Computed values

When Na2CO3 (C2/m) (-1.5% biaxial strain in the (001) plane) is calculated with PBEsol, the strain energy is 1.933 meV/atom and the mean biaxial stress (tension positive) is -1.808 GPa.
When TiSi4C5 (R3m) is calculated with PBE, the formation energy per atom is -0.20 eV per atom.
When Fe3MnN (P4/mmm, #123) is calculated with LDA (remark: doubtful: it includes the strain energy of another functional's geometry), the formation energy per atom is -0.22 eV per atom.
When InCu7O4 (P2/m) (-3% uniaxial strain along [001]) is calculated with SevenNet-0+D3(BJ) (machine-learned potential) (remark: doubtful: it relaxed to a cell whose proportions differ from the given one's by over 8%), the strain energy is 2.399 meV/atom and the uniaxial stress (tension positive) is -1.854 GPa.
When NaGe5 (P-42_1m, #113) (+1% uniaxial strain along [110]) is calculated with PBEsol, the atomic volume is 20.6 Å3/atom.
When H2Mg2SiO5 (Imm2, #44) is calculated with r²SCAN, the electron band mass is 0.47 mₑ.
In experiments on MnLiPO4 (olivine, Pnma), a = 10.456 Å (powder XRD, on the paper's own axes). In experiments on unstrained MnLiPO4 (lithiophilite, Pnma), the density is 3.34 g/cm³ (printed as specific gravity). When MnLiPO4 (Pnma, #62) (+2.4% biaxial strain in the (001) plane) is calculated with PBE, the unit-cell edge length a is 10.79 Å, the length of lattice vector b is 6.299 Å, the lattice parameter c is 4.714 Å, the mass density is 3.252 g cm⁻³, the average nearest-neighbor distance is 1.731 Å and the smallest first-neighbour distance of phosphorus is 1.540 Å.
When ZrCs2F4Br2 (P4/mmm, #123) is calculated with PBE, the DOS(E_F) is 0.431 states/eV per atom.
When SnCdH3F3 (Pmmm, #47) is calculated with PBEsol, the atomic volume is 16.7 Å3/atom.
We ran GFN1-xTB (tight binding) on Ga5P4As (R3m, #160) (remark: without LO-TO splitting) and found that its top zone-centre optical mode is 340 1/cm.
We ran r²SCAN on PbSi3C2Ge2 (P3m1, #156) (remark: without LO-TO splitting) and found that its top zone-centre optical mode is 736 1/cm.
We ran PBEsol on GeSi5 (P2/m, #10) (at 1 GPa) and found that its directionally averaged hole effective mass (harmonic mean) is 0.204 mₑ.
When unstrained H2NiO2 (P-3m1) is measured, the volume is 7.80 Å³/atom (293 K, diffraction). We ran rev-vdW-DF2 on beta-H2NiO2 (+0.75% biaxial strain in the (0001) plane) and found that its atomic volume is 7.7 Å3/atom.
We ran revPBE+D3(BJ) on 2H-SnS2 (P-3m1) (+2% uniaxial strain along [1-100]) and found that its lowest optical phonon frequency at Γ (imaginary shown as negative) is 198.5 1/cm.
When MnNaF3 (Pm-3m, #221) is calculated with LDA (remark: not the ground state), the largest single-site spin moment (m_max) is 4.883 Bohr magnetons.
When ScCsPBr (R3m, #160) is calculated with r²SCAN, the formation energy per atom is -1.47 eV per atom.
We ran PBE+D3(BJ) on BiAuH4 (Cmmm, #65) and found that its atomic volume is 12.6 Å3/atom.
When chalcopyrite CuInSe2 (I-42d) (+0.75% shear strain between [100] and [001]) is calculated with r²SCAN, the average nearest-neighbor distance is 2.471 Å, the smallest first-neighbour distance of copper is 2.422 Å and the longest Cu bond length in the first coordination shell is 2.424 Å.
We ran PBEsol on CdNaHBr2 (Pmmm, #47) and found that its mass density is 4.460 g cm⁻³, its average nearest-neighbor distance is 2.529 Å, its unit-cell edge length a is 3.703 Å, its length of lattice vector b is 3.830 Å, its lattice parameter c is 7.775 Å and its average nearest-neighbor distance at the 2-coordinate Cd site is 1.852 Å.
When Nb3ZrSi2Ge2 (Pmm2, #25) is calculated with PBEsol, the N(E) within ~0.2 eV of E_F is 0.498 states/eV per atom.
When InPt5P (P4/mmm, #123) is calculated with vdW-DF-cx, the calculated band gap E_g is 0.00 eV.
We ran PBE on VMnAlC (P3m1) (P3m1 order with 17% unlike pairs) and found that its magnetic moment per atom is 0.42 μ_B/atom.
When K2NiF4-type PbBa2O4 is calculated with GLLB-SC, the calculated direct gap E_g,dir is 3.002 eV.
When TiHfSi2O8 (Pm, #6) is calculated with PBE, the smallest first-neighbour distance of titanium is 1.914 Å and the longest Ti bond length in the first coordination shell is 2.045 Å.